{"compound": "AgCrSeTe", "space_group": "R3m, no. 160", "system": "(0001) in-plane biaxial strain of +1.5%", "method": "optB88-vdW", "volume per atom [A^3/atom]": 27.9}
{"compound": "Cd₃Zn₃S₄Se₂", "space_group": "P3m1, no. 156", "method": "GGA-PBE", "volume per atom [A^3/atom]": 24.2}
{"compound": "ordered In₀.₅Al₀.₅Sb", "space_group": "P4̄m2, no. 115", "system": "at a pressure of 2 GPa", "method": "LDA", "volume per atom [A^3/atom]": 29.8}
{"compound": "K2NiF4-type calcium orthogermanate", "system": "at a pressure of 15 GPa", "method": "r²SCAN", "volume per atom [A^3/atom]": 10.7, "experiment": "Ca2GeO4 (Pnma) at ambient pressure: volume = 14.46 Å³/atom (295 K, diffraction)"}
{"compound": "CrPb₂O₅", "space_group": "C2/m, no. 12", "system": "+0.8% [100] uniaxial strain", "method": "PET-MAD-S 1.6 (machine-learned potential)", "volume per atom [A^3/atom]": 16.3, "experiment": "unstrained CrPb2O5 (C2/m): volume = 16.03 Å³/atom (diffraction)"}
{"compound": "Bi2InSbS6", "space_group": "R3m", "method": "PBE+D3(BJ)", "volume per atom [A^3/atom]": 24.1}
{"compound": "NaLiSiH₆", "space_group": "F4̄3m, no. 216", "system": "-0.5% [111] uniaxial strain", "method": "GGA-PBE", "volume per atom [A^3/atom]": 9.7}
{"compound": "Hf₂TiC₃", "space_group": "P2/m, no. 10", "system": "(001) in-plane biaxial strain of -2.4%", "method": "PET-OMat-S (machine-learned potential)", "volume per atom [A^3/atom]": 11.4}
{"compound": "RuCuAl₄", "space_group": "P4/mmm, no. 123", "system": "(110) in-plane biaxial strain of -1.5%", "method": "PET-OMAD-S (machine-learned potential)", "volume per atom [A^3/atom]": 16.1}
{"compound": "VMoN₂", "space_group": "P4/mmm, no. 123", "method": "MACE-MPA-0 (machine-learned potential)", "volume per atom [A^3/atom]": 9.4}
{"compound": "CuNi₇", "space_group": "Fm3̄m, no. 225", "method": "GGA-PBEsol", "volume per atom [A^3/atom]": 10.5}
{"compound": "CsRbZrF6", "space_group": "P-3m1", "system": "-0.75% uniaxial strain along [1-100]", "method": "r²SCAN", "volume per atom [A^3/atom]": 18.4}
{"compound": "Pb₃ZnTe₄", "space_group": "R3̄m, no. 166", "method": "MACE-MPA-0 (machine-learned potential)", "volume per atom [A^3/atom]": 32.2}
{"compound": "ordered Ti₅Ge₂.₅Si₀.₅", "space_group": "Amm2, no. 38", "system": "(100) in-plane biaxial strain of +3%", "method": "GGA-PBEsol", "volume per atom [A^3/atom]": 16.3}
{"compound": "Zr₃Co₃Ge₂Si", "space_group": "P6̄, no. 174", "method": "GGA-PBEsol", "volume per atom [A^3/atom]": 14.8}
{"compound": "FeCo₃", "space_group": "Pmmm, no. 47", "method": "PET-OMat-S (machine-learned potential)", "volume per atom [A^3/atom]": 11.1}
{"compound": "vacancy-ordered double perovskite potassium hexachlorotitanate", "method": "GGA-PBEsol", "volume per atom [A^3/atom]": 25.5, "experiment": "volume = 26.08 Å³/atom (diffraction)"}
{"compound": "CuScF₂Br₂", "space_group": "P4mm, no. 99", "method": "PBE+D3(BJ)", "volume per atom [A^3/atom]": 18.5}
{"compound": "bcc palladium", "method": "GFN1-xTB (tight binding)", "volume per atom [A^3/atom]": 15.8, "experiment": "Pd (Fm-3m): volume = 14.71 Å³/atom (diffraction)"}
{"compound": "NbWAl₆", "space_group": "P4/mmm, no. 123", "system": "at a pressure of 16 GPa", "method": "PET-OMat-S (machine-learned potential)", "volume per atom [A^3/atom]": 14.1}
{"compound": "Ru2Ni", "space_group": "C2/m", "system": "-0.5% biaxial strain in the (001) plane", "method": "MACE-MPA-0 (machine-learned potential)", "volume per atom [A^3/atom]": 12.9}
{"compound": "La₂ScHf", "space_group": "Pmm2, no. 25", "method": "GGA-PBEsol", "volume per atom [A^3/atom]": 27.6}
{"compound": "hcp tantalum", "space_group": "P6₃/mmc, no. 194", "method": "EAM (force field)", "remark": "doubtful: it relaxed to a cell whose proportions differ from the given one's by over 8%", "volume per atom [A^3/atom]": 18.6, "experiment": "Ta (P-421m): volume = 18.44 Å³/atom (295 K, diffraction)"}
{"compound": "MoSbBr", "space_group": "P6̄m2, no. 187", "method": "rev-vdW-DF2", "volume per atom [A^3/atom]": 22.5}
{"compound": "In2Al2S5O", "space_group": "C2", "system": "+2% uniaxial strain along [100]", "method": "PET-OMAD-S+D3(BJ) (machine-learned potential)", "volume per atom [A^3/atom]": 17.4}
{"compound": "CdZnAsCl", "space_group": "R3m, no. 160", "system": "at a pressure of 1 GPa", "method": "GGA-PBEsol", "volume per atom [A^3/atom]": 24.7}
{"compound": "ordered W₀.₅Mo₀.₅O₃", "space_group": "Pmma, no. 51", "method": "MACE-MPA-0 (machine-learned potential)", "volume per atom [A^3/atom]": 14.6}
{"compound": "PbGe₃Te₄", "space_group": "Pm, no. 6", "method": "r2SCAN+rVV10", "volume per atom [A^3/atom]": 29.3}
{"compound": "Ga₂Al₂SbAs₃", "space_group": "Amm2, no. 38", "system": "+0.75% [010] uniaxial strain", "method": "BLYP+D3(BJ)", "volume per atom [A^3/atom]": 24.6}
{"compound": "rock salt cobalt(II) oxide", "method": "PET-OMat-S (machine-learned potential)", "remark": "not the ground state", "volume per atom [A^3/atom]": 9.9, "experiment": "volume = 9.68 Å³/atom (diffraction)"}
{"compound": "IrP₂ (iridium diphosphide)", "space_group": "P2₁/c, no. 14", "method": "LDA", "volume per atom [A^3/atom]": 14.9}
{"compound": "ZrNbSiGe", "space_group": "Pmm2, no. 25", "method": "PET-OMat-S (machine-learned potential)", "volume per atom [A^3/atom]": 17.7}